Calculated properties

LDA run on rubidium auride (Pm-3m), compare: elements finished: volume V calculated within the local density approximation (LDA) = 29.70 Å³ per atom, formation energy in the local density approximation = -0.111 eV per atom; vs measured: volume = 34.41 Å³/atom (293 K, diffraction)
LDA run on Li5Ga2 (R-3m), compare: mixture finished: volume V calculated within the local density approximation (LDA) = 14.41 Å³ per atom, formation energy in the local density approximation = -0.298 eV per atom
LDA run on Ni2AlSi (P63/mmc), compare: mixture finished: volume V calculated within the local density approximation (LDA) = 11.63 Å³ per atom, formation energy in the local density approximation = -0.675 eV per atom
LDA run on Rb9Ni8O17 (Imm2), compare: mixture finished: volume V calculated within the local density approximation (LDA) = 18.40 Å³ per atom, formation energy in the local density approximation = -1.302 eV per atom, largest atomic magnetic moment in the local density approximation = 0.74 μ_B
LDA run on B20 rhodium silicide (P213), compare: structure finished: volume V calculated within the local density approximation (LDA) = 12.52 Å³ per atom, formation energy in the local density approximation = -0.880 eV per atom; vs measured: formation enthalpy = -122.17 kJ/mol; RhSi (P21/c): volume = 13.04 Å³/atom (diffraction)
LDA run on SrSe7O15 (Pm), compare: mixture finished: volume V calculated within the local density approximation (LDA) = 13.71 Å³ per atom, formation energy in the local density approximation = -1.172 eV per atom
LDA run on cotunnite-type ZrO2 (Pnma), compare: structure finished: volume V calculated within the local density approximation (LDA) = 9.70 Å³ per atom, formation energy in the local density approximation = -3.777 eV per atom; vs measured: ZrO2 (P21/c): volume = 11.70 Å³/atom (diffraction), formation enthalpy = -1101 kJ/mol (at 298.15 K)
LDA run on BaSrTh2O6 (P21/m), compare: mixture finished: volume V calculated within the local density approximation (LDA) = 16.81 Å³ per atom, formation energy in the local density approximation = -3.662 eV per atom
LDA run on MgNb2N4 (Cc), compare: mixture finished: volume V calculated within the local density approximation (LDA) = 11.91 Å³ per atom, formation energy in the local density approximation = -1.205 eV per atom
LDA run on KAgS (P63/mmc), compare: structure finished: volume V calculated within the local density approximation (LDA) = 22.83 Å³ per atom, formation energy in the local density approximation = -0.706 eV per atom
LDA run on NiZnGe (F-43m), compare: mixture finished: volume V calculated within the local density approximation (LDA) = 13.96 Å³ per atom, formation energy in the local density approximation = -0.219 eV per atom
LDA run on LaZn2Ga2 (I4/mmm), compare: mixture finished: volume V calculated within the local density approximation (LDA) = 18.28 Å³ per atom, formation energy in the local density approximation = -0.550 eV per atom
LDA run on iron borate (Pnma), compare: structure finished: volume V calculated within the local density approximation (LDA) = 8.67 Å³ per atom, formation energy in the local density approximation = -1.967 eV per atom, largest atomic magnetic moment in the local density approximation = 3.31 μ_B; vs measured: FeBO3 (R-3c): volume = 8.95 Å³/atom (diffraction)
LDA run on α-molybdenum monoboride, compare: elements finished: volume V calculated within the local density approximation (LDA) = 9.99 Å³ per atom, formation energy in the local density approximation = -0.556 eV per atom; vs measured: volume = 10.23 Å³/atom (diffraction), formation enthalpy = -104 kJ/mol, or -0.538 eV per atom (at 298 K)
LDA run on PdBi2 (Pnnm), compare: structure finished: volume V calculated within the local density approximation (LDA) = 25.41 Å³ per atom, formation energy in the local density approximation = -0.228 eV per atom; vs measured: PdBi2 (I4/mmm): volume = 24.46 Å³/atom (diffraction)
LDA run on Li2PtS2 (Immm), compare: mixture finished: volume V calculated within the local density approximation (LDA) = 17.19 Å³ per atom, formation energy in the local density approximation = -0.926 eV per atom
LDA run on MgAgSb (Cmcm), compare: mixture finished: volume V calculated within the local density approximation (LDA) = 21.36 Å³ per atom, formation energy in the local density approximation = -0.188 eV per atom; vs measured: MgAgSb (I-4c2): volume = 22.27 Å³/atom (diffraction)
LDA run on Li2AuCl3 (R-3m), compare: mixture finished: volume V calculated within the local density approximation (LDA) = 17.84 Å³ per atom, formation energy in the local density approximation = -1.425 eV per atom
LDA run on Heusler ScPt2Al, compare: mixture finished: volume V calculated within the local density approximation (LDA) = 15.39 Å³ per atom, formation energy in the local density approximation = -1.145 eV per atom
LDA run on Co2RhSn (F-43m), compare: mixture finished: volume V calculated within the local density approximation (LDA) = 12.96 Å³ per atom, formation energy in the local density approximation = -0.054 eV per atom, largest atomic magnetic moment in the local density approximation = 1.39 μ_B
LDA run on Mg3Ti4Nb2N9 (I41/a), compare: mixture finished: volume V calculated within the local density approximation (LDA) = 9.49 Å³ per atom, formation energy in the local density approximation = -1.705 eV per atom
LDA run on K2GdCuMo2O10 (P-1), compare: mixture finished: volume V calculated within the local density approximation (LDA) = 14.14 Å³ per atom, formation energy in the local density approximation = -2.325 eV per atom, largest atomic magnetic moment in the local density approximation = 6.78 μ_B
LDA run on LiBiSe2 (P-3m1), compare: structure finished: volume V calculated within the local density approximation (LDA) = 22.82 Å³ per atom, formation energy in the local density approximation = -0.711 eV per atom
LDA run on Hf2Zr3N6 (C2/m), compare: mixture finished: volume V calculated within the local density approximation (LDA) = 12.18 Å³ per atom, formation energy in the local density approximation = -1.984 eV per atom
LDA run on Hf2W2SiH5 (P4/nmm), compare: mixture finished: volume V calculated within the local density approximation (LDA) = 9.51 Å³ per atom, formation energy in the local density approximation = -0.468 eV per atom
LDA run on Cu2MnO4 (Imma), compare: mixture finished: volume V calculated within the local density approximation (LDA) = 9.50 Å³ per atom, formation energy in the local density approximation = -1.260 eV per atom, largest atomic magnetic moment in the local density approximation = 2.07 μ_B
LDA run on Ni3SiSe (P21/m), compare: mixture finished: volume V calculated within the local density approximation (LDA) = 12.73 Å³ per atom, formation energy in the local density approximation = -0.479 eV per atom, largest atomic magnetic moment in the local density approximation = 0.00 μ_B
LDA run on Hf7O8N4 (P1), compare: mixture finished: volume V calculated within the local density approximation (LDA) = 11.50 Å³ per atom, formation energy in the local density approximation = -3.132 eV per atom
LDA run on lead ferrocyanide (P-3), compare: mixture finished: volume V calculated within the local density approximation (LDA) = 15.34 Å³ per atom, formation energy in the local density approximation = 0.176 eV per atom
LDA run on VTcB2 (I41md), compare: mixture finished: volume V calculated within the local density approximation (LDA) = 9.04 Å³ per atom, formation energy in the local density approximation = -0.680 eV per atom
LDA run on LaRuSi (P4/nmm), compare: unasked finished: volume V calculated within the local density approximation (LDA) = 20.29 Å³ per atom, formation energy in the local density approximation = -0.790 eV per atom; vs measured: volume = 20.92 Å³/atom (diffraction)
LDA run on YNi4Cd (F-43m), compare: elements finished: volume V calculated within the local density approximation (LDA) = 13.35 Å³ per atom, formation energy in the local density approximation = -0.395 eV per atom, largest atomic magnetic moment in the local density approximation = 0.00 μ_B